Computed values

Fe2Pb2O7 (Ima2) / r2SCAN meta-GGA / net magnetization 0.06 μB/atom
CsRbTeI6 (F-43m), +4.5% uniaxial strain along [001], other dimensions held / DFT-LDA (remark: doubtful) / hole effective mass m_h* harmonically averaged over directions 0.696 m_0
Li-Mg-Au-Sn compound LiMgAuSn (F-43m), on the lattice of LiMgPdSn / DFT (PBE) / frequency of the lowest Γ-point optical mode (negative values denote imaginary frequencies) 128.3 1/cm
BaPbTi2S6 (P4/mmm) / DFT (PBE) (remark: doubtful: it includes the strain energy of another functional's geometry) / heat of formation -1.19 eV atom⁻¹
As2Cd4S (P3m1), -1% biaxial strain in the (0001) plane / DFT (PBE) / volume 29.8 A^3/atom
Ba3TaZr2O9 (barium tantalum zirconium oxide) (P4/mmm) / SevenNet-0 (machine-learned potential) / Hill-averaged shear modulus G_H 80.93 GPa / Hill-averaged Young's modulus 206.7 GPa / c11 289.3 GPa / c12 88.51 GPa / c13 87.27 GPa / c33 286.0 GPa
Ba2LaNbO6 (barium lanthanum niobium oxide) (C2/m) / AM05 / volume 16.1 A^3/atom [lab value: volume = 16.10 Å³/atom (diffraction)]
ordered Hf0.5Ti0.5Cl4 (P2) / DFT (PBE) / calculated E_g^dir 2.342 eV
La-Mn-Zn compound LaMnZn2 (P4/mmm), no spin / DFT (PBE) / density of states within about 0.4 eV of the Fermi energy 1.480 states/eV per atom / energy referenced to the solution from a ferromagnetic initial guess 1015 meV per Mn atom
Li7VAs4 (C2/c), +1.2% shear strain between [100] and [010] / DFT (PBEsol) / ⟨d_NN⟩ 2.483 Å / shortest Li–neighbor distance in the first coordination shell 2.527 Å / first-shell Li bond distance (max.) 3.088 Å
CGe (P6_3/mmc) / GFN1-xTB (tight binding) (remark: doubtful: it relaxed to a cell whose proportions differ from the given one's by over 8%) / volume 20.7 A^3/atom
Co-Ni-Al compound CoNi3Al4 (P4/mmm), +1.5% biaxial strain in the (001) plane / EAM (force field) / volume 13.3 A^3/atom
SnMgO2 (tin magnesium oxide) (P2_1/m), -1.5% biaxial strain in the (001) plane / DFT (PBEsol) (remark: doubtful) / hole effective mass m_h* harmonically averaged over directions 1.173 m_0
CoNi3B2 (Fmm2), +1% uniaxial strain along [001] / PET-OMat-S (machine-learned potential) / volume 8.7 A^3/atom
AsBa2LaO6 (Fm-3m) / DFT (PBEsol) / volume 14.8 A^3/atom
Ni-Ag compound NiAg7 (Cmmm) / DFT-LDA / volume 15.5 A^3/atom
AlAs3BGa (P3m1), +0.8% biaxial strain in the (0001) plane / DFT (PBE) / (0001) out-of-plane strain -0.315 %
WMoSe2Te2 (P-6m2), +1.5% biaxial strain in the (0001) plane / DFT-LDA (remark: doubtful: the gap is so narrow that the bands may be inverted) / hole effective mass m_h* harmonically averaged over directions 0.596 m_0
Be-Mg compound BeMg (P-6m2), at 8 GPa / PBE+D3(BJ) / density of states within about 0.2 eV of the Fermi energy 0.216 states/eV per atom
RuNi3Si8 (C2/m) / DFT (PBE) / volume 13.8 A^3/atom
SiSn (Pm-3m) / PET-OMat-S (machine-learned potential) / energy relative to the R-3m phase 243.6 meV per atom
CsCuZrN2 (cesium copper zirconium nitride) (P-4m2) / PET-MAD-S 1.6 (machine-learned potential) / heat of formation -0.71 eV atom⁻¹
Ti-Ni-Al compound TiNi15Al4 (P4/mmm), +1.5% biaxial strain in the (110) plane / PET-OMat-S (machine-learned potential) / volume 11.5 A^3/atom
Al (Fm-3m), at 4 GPa / r2SCAN meta-GGA / density of states within about 0.2 eV of the Fermi energy 0.341 states/eV per atom / average electron speed at the Fermi level 15.32 10⁵ m/s / melting point 1386 K [lab value: Al (Fm-3m) at ambient pressure: melting point = 660 °C (99% purity)]
NbSe6Te2W3 (P3m1) / DFT (PBE) / density of states within about 0.4 eV of the Fermi energy 0.213 states/eV per atom
ordered Sc0.5Ga0.5N (P4/mmm), on the lattice of ScInN2 / rSCAN (remark: doubtful) / density of states within about 0.2 eV of the Fermi energy 0.034 states/eV per atom
KTaO3 (potassium tantalum oxide) (Cmcm) / DFT (PBEsol) / heat of formation -2.47 eV atom⁻¹ [lab value: KTaO3 (perovskite, Pm-3m): formation enthalpy = -1408 kJ/mol (powder, calorimetry)]
MgCdSn2O6 (magnesium cadmium tin oxide) (R3), -0.75% biaxial strain in the (10-10) plane / DFT (PBEsol) / hole effective mass m_h* harmonically averaged over directions 2.153 m_0 / elastic strain energy 1.128 meV per atom / mean in-plane normal stress in the tension-positive convention -1.745 GPa
cubic perovskite F3KMn / r2SCAN meta-GGA / θ_D^el 417.8 K [lab value: Debye temperature = 418 K (295 K, from elastic constants)]
Hf4C3Si (P63/mmc) / r2SCAN+SOC (remark: doubtful) / density of states within about 0.4 eV of the Fermi energy 0.186 states/eV per atom
sphalerite TeZn, +2.4% biaxial strain in the (001) plane / PBE+D3(BJ) / elastic strain energy 6.122 meV per atom / mean in-plane normal stress in the tension-positive convention 1.377 GPa
Li2NbTaO6 (R3), on the lattice of Li2NbBiO6 / HSE06@PBE / calculated E_g^dir 6.054 eV